Li2HgSiSe2Te2 in Fmm2 / GGA-PBEsol (remark: doubtful) / harmonic mean of the directional hole effective masses: 0.676 mₑ
AlAuCaSr in Amm2, fixed SrCaAuZn cell / GGA-PBEsol / density of electronic states g(E) within roughly 0.2 eV on either side of the Fermi level: 0.828 states/eV per atom / mean Fermi speed: 3.996 10⁵ m/s / direction-averaged ωp: 4.110 eV / direction-averaged ρλ: 14.35 10⁻¹⁶ Ω m²
VCsOBr2Cl2 in C2 / mBEEF (remark: doubtful: the cell and its end members may not have kept one structure) / E_mix (ref. CsVOCl4 and CsVOBr4, both C2): -0.363 meV atom⁻¹
GaAl3In2As4P2 in Cm / LDA (remark: doubtful: it includes the strain energy of another functional's geometry) / E_mix (ref. InAl2As2P and InGa2As2P, both P3m1): -3.044 meV atom⁻¹
CuSrBaGe in R3m / HSE / ΔEf: -0.4 eV/atom
GaAlIn2Se4 in P1, under biaxial strain of -1.6% in the (001) plane / optB88-vdW / calculated minimum direct energy gap: 0.930 eV
SnGe in P-6m2, -1.5% uniaxial strain along [0001] / LDA / density of electronic states g(E) within roughly 0.2 eV on either side of the Fermi level: 0.036 states/eV per atom / elastic strain energy: 2.465 meV atom⁻¹ / axial stress under uniaxial loading (tensile positive): -1.920 GPa
NbWSiC3 in P3m1, -0.8% biaxial strain in the (10-10) plane / PBEsol+DMFT / max. long-lived d moment (PM state): 0.037 μ_B / max. d-shell μ_inst: 1.620 μ_B / quasiparticle mass enhancement factor m*/mb: 1.029
NbTeS4 in C2/m / HSE06+D3(BJ) / ΔEf: -0.5 eV/atom
Mg2SiO4 in Cmc21, at 15 GPa / r²SCAN / largest Si–ligand distance in the first coordination shell: 1.839 Å / relative change in volume ΔV/V0: -6.482 %
CdZn3O4 in P-4m2, +1% uniaxial strain along [001], other dimensions held / r²SCAN / calculated energy gap: 0.6 eV; vs expt.: CdZn3O4 (alloy, P63mc): band gap = 2.46 eV (film, near-band-edge luminescence)
WKCs2F6 in Fm-3m / PET-MAD-S 1.6 (machine-learned potential) (remark: without LO-TO splitting) / ω_max(Γ): 529 cm-1